* ordered Mg0.5Zn1.5La in P4/mmm, +4.5% [110]/[001] shear strain: r²SCAN+SOC density of states within about 0.2 eV of the Fermi level 0.755 states/eV per atom, energy relative to the unstrained cell 4.400 meV/atom, shear stress 1.371 GPa
* ordered HgSnAs0.5Sb1.5 in C2: PBEsol volume 32.7 Å³ per atom
* LaFCl2 in R3m: rev-vdW-DF2 mean electron mass 2.12 electron masses
* FeNi12Ag3 in P4/mmm: PET-OMat-S (machine-learned potential) elastic constant C44 99.90 GPa, Poisson's ratio (Hill average) 0.315, longitudinal speed of sound in a polycrystal 5.341 km/s, transverse speed of sound in a polycrystal 2.777 km/s, elastic Debye temperature 403.5 K
* SrY2S4 in P2/m: PBEsol volume 26.2 Å³ per atom
* TeAsI in C2/m: r²SCAN+D3(BJ) mean electron mass 0.25 electron masses
* Cr2TiW2N5 in P3m1, +2% biaxial (0001) strain at constant perpendicular cell length: HSE06 (remark: doubtful: a reported test of magnetic order or of stability may not show what is said of it) net moment 0.35 μB per atom
* HfSe2 in Pca21: DD-RSH-CAM calculated smallest direct gap 1.698 eV [observed: HfSe2 (1T, P-3m1): smallest direct gap 2.02 eV (reflectivity)]
* Cd3In2Al in Cmmm, (001) in-plane biaxial strain of -1.2%: PET-MAD-S 1.6 (machine-learned potential) volume 22.8 Å³ per atom
* C5H4N2O3Se2 in P-1, on the lattice of C5H4N2O3S2: r²SCAN+D3(BJ) mean electron mass 2.24 electron masses
* cubic double perovskite Sr2AlNbO6, +3% biaxial (001) strain at constant perpendicular cell length: HSE06 mean electron mass 0.96 electron masses
* Nb2SeS in Cm: PBEsol density of states within about 0.4 eV of the Fermi level 0.629 states/eV per atom